Calculated properties

[QSGW with the vertex] Cs3Bi2I6Cl3 [P-3m1], on the r2SCAN+rVV10 structure: calculated band gap = 3.68 eV; vs experimental value: band gap = 2.07 eV
[GLLB-SC] SbAs [R3m], on the r2SCAN+rVV10 structure: calculated band gap = 0.00 eV; vs experimental value: band gap = 0 eV (metallic, no gap)